First-principles data

* CaY4Mg3Al4Hf4O24 (I-4): HSE06 calculated band gap 6.50 eV
* SrRu2As2 (I4/mmm): r²SCAN calculated band gap 0.00 eV; vs measured: band gap = 0 eV (a metal, no gap)
* Li$_3$Ba$_3$LaSm$_2$O$_9$ (C222$_1$): r2SCAN+rVV10 (remark: 4f levels left out) calculated band gap 3.43 eV
* CuGaSiTe$_4$ (I$\bar{4}$): HSE06 calculated band gap 1.82 eV
* Cs3Li2GeAs3 (C2/m): QSGW calculated band gap 2.15 eV
* Zr$_8$Hg$_5$C$_6$ (P2/m): r²SCAN calculated band gap 0.00 eV
* Sr16PdTi7O32 (P4/mmm): r2SCANh calculated band gap 2.59 eV
* Al$_2$S$_3$ (R$\bar{3}$c): HSE06+D3 calculated band gap 3.42 eV; vs measured: Al2S3 (α, P61): band gap = 4.1 eV (300 K)
* Ba$_{11}$SrLu$_{23}$AgO$_{48}$ (P1): r²SCAN calculated band gap 0.71 eV
* Tl$_2$ZrO$_5$ (Pnma): HSE06 calculated band gap 1.53 eV
* CaBeO$_2$ (I$\bar{4}$2d): r2SCANh calculated band gap 6.45 eV
* LiIn$_7$Ge$_7$O$_{24}$(SO$_4$) (P1): HSE06 calculated band gap 3.40 eV
* K$_2$Ca$_7$ (P$\bar{3}$m1): HSE06 calculated band gap 0.00 eV
* HfS$_2$ (P6$_3$mc): evGW0 calculated band gap 2.57 eV; vs measured: HfS2 (P-3m1): band gap = 1.96 eV (n-type)
* PdHf$_7$O$_{16}$ (P1): HSE06 calculated band gap 2.90 eV
* K$_2$Zn$_3$H$_8$ (Pc): DD-r2SCANH with spin-orbit coupling calculated band gap 6.37 eV
* GeO$_2$ (I$\bar{4}$2d): HSE06 calculated band gap 4.79 eV; vs measured: GeO2 (amorphous): optical gap = 5.6 eV (absorption edge, fused glass)
* Hf$_2$TaO$_2$N$_3$ (Cmcm): HSE06 calculated band gap 3.02 eV
* Ac4Ga2PN5 (C2/c): HSE06 calculated band gap 1.84 eV
* Na$_2$Hf$_5$N$_6$ (R$\bar{3}$m): r²SCAN calculated band gap 0.00 eV
* TaReO$_6$ (P4/n): HSE06 calculated band gap 2.12 eV
* TiSi2-type RuAl$_2$: HSE06 calculated band gap 0.59 eV; vs measured: band gap = 0.3 eV (polycrystal, 95% dense, Arrhenius fit of resistivity above 500 K)
* Ra$_3$SnSi$_3$Se (C2/m): HSE06 calculated band gap 0.97 eV
* LiCuI2 (I-42d): HSE06+D3 calculated band gap 3.90 eV